According to MACE-MPA-0 (machine-learned potential), rhombohedral SnSi5C6 (R3) (-1.6% biaxial strain in the (0001) plane) has a volume per atom of 11.1 A^3/atom.

According to GGA-PBE, monoclinic zinc tungstate (P2/c) (+1% biaxial strain in the (100) plane) has a volume per atom of 11.6 A^3/atom. Experimentally, unstrained ZnWO4 (P2/c) has a volume of 11.03 Å³/atom (diffraction).

According to SCAN, CuAu-ordered InGaSb2 (P-4m2) (+2% uniaxial strain along [110]) has a volume per atom of 31.8 A^3/atom.

According to GGA-PBE, orthorhombic ordered CsCl0.25Br0.75 (Cmmm) (-1% biaxial strain in the (001) plane) has a volume per atom of 40.3 A^3/atom.

At the PBE+D3(BJ) level, trigonal SnReS2Se2 (P3m1) (+1% biaxial strain in the (0001) plane) shows a volume per atom of 21.2 A^3/atom.

At the PBE+U level, tetragonal NaMn2InS4 (I-42m) shows a volume per atom of 25.1 A^3/atom.

According to CHGNet 0.3.0+D3(BJ) (machine-learned potential), Ba3Ti2SnO9 (Cmmm) (at 2.5 GPa) has a volume per atom of 13.2 A^3/atom.

According to rev-vdW-DF2, SnWSeTe3 (P3m1) (at 3 GPa) has a volume per atom of 25.4 A^3/atom.

According to PET-MAD-S 1.6 (machine-learned potential), rhombohedral PbSnSSe (R3m) (-0.8% biaxial strain in the (0001) plane) has a volume per atom of 26.9 A^3/atom.

At the GGA-PBE level, trigonal MgSc2Si2O8 (P-3c1) shows a volume per atom of 13.3 A^3/atom.

At the SevenNet-l3i5 (machine-learned potential) level, wurtzite indium arsenide shows a volume per atom of 29.5 A^3/atom. When InAs (F-43m) is measured, the volume is 27.79 Å³/atom (diffraction).

According to GGA-PBEsol, tetragonal PbSn4S5 (I4/mmm) (+2% uniaxial strain along [001]) has a volume per atom of 24.4 A^3/atom.

According to r2SCAN+D3(BJ), tetragonal bismuth oxychloride (P4/nmm) has a volume per atom of 18.5 A^3/atom. Measurements on it find a volume of 18.52 Å³/atom (diffraction).

According to PET-MAD-S 1.6 (machine-learned potential), orthorhombic TiVSi4 (Amm2) has a volume per atom of 13.4 A^3/atom.

According to LDA, C15 ScAl2 (+1.5% biaxial strain in the (001) plane) has a volume per atom of 17.7 A^3/atom.

At the LDA level, Cr2As (P4/nmm) shows a volume per atom of 12.3 A^3/atom. As measured, it has a volume of 13.64 Å³/atom (diffraction).